DFT results

With DFT-LDA, we obtain for FePt4Ni2Pd (Pm) a magnetic moment per atom of 0.74 μB per atom.
Calculations on MgAg2MoSe4 (I-4) with r²SCAN+D3(BJ) (remark: not the ground state) yield an enthalpy of formation of -0.44 eV/atom.
Calculations on Hf2TiSSe5 (P3m1) (+1.5% biaxial strain in the (0001) plane) with r²SCAN+D3(BJ) yield a ΔE vs. the undeformed cell of 4.559 meV/atom and a mean in-plane normal stress in the tension-positive convention of 2.162 GPa.
With DFT (PBEsol), we obtain for CsAgCdSe2 (I-4m2) a polycrystalline transverse sound velocity of 1.492 km s⁻¹ and a Debye characteristic temperature from elastic data of 163.9 K.
Calculations on Mg4Hg2STe5 (P3m1) with PET-MAD-S 1.6 (machine-learned potential) yield a lowest optical phonon frequency at Γ (imaginary shown as negative) of -49.09 1/cm.
Calculations on Mg2InSbO6 (R3) (+1% uniaxial strain along [0001]) with PET-OMAD-S (machine-learned potential) yield a ΔE vs. the undeformed cell of 0.658 meV/atom and a uniaxial stress (tension positive) of 1.869 GPa.
With hybrid DFT (HSE06), we obtain for MgCd2Cl6 (C2/m) (remark: doubtful: it includes the strain energy of another functional's geometry) an enthalpy of formation of -1.49 eV/atom.
Calculations on SrCoHgGa2 (P4/mmm) with DFT (PBEsol) yield a mean atomic volume of 20.9 Å³/atom.
Calculations on As2SSe2 (C2/m) (at 0.5 GPa) with rMS-RPBEl yield a hole eff. mass (directional harmonic avg.) of 0.438 mₑ and a median of the optical transition energies of 2.961 eV.
With hybrid DFT (HSE06), we obtain for LaCoRhPt3 (Imma) (remark: not the ground state) a density of states N(E) averaged over approximately E_F ± 0.4 eV of 0.407 states/eV per atom, a spin polarisation in the vicinity of the Fermi level of -3.47 % and a maximum site-projected spin moment of 2.504 Bohr magnetons.
With AM05, we obtain for L12 CoPt3 a magnetic moment per atom of 0.68 μB per atom. Experiment gives it a saturation moment per atom of 0.61 μB.
Calculations on SnMoTe4 (Cm) with hybrid DFT (HSE06) (remark: doubtful: it includes the strain energy of another functional's geometry) yield an enthalpy of formation of -0.03 eV/atom.